DFT results

[DFT (LDA)] AgAsSr (space group P4/nmm): V/N = 23 Å3/atom [experiment: AgAsSr (P63/mmc): volume 24.55 Å³/atom (diffraction)]
[DFT (r2SCAN)] platinum diboride (space group Pmmn): V/N = 10 Å3/atom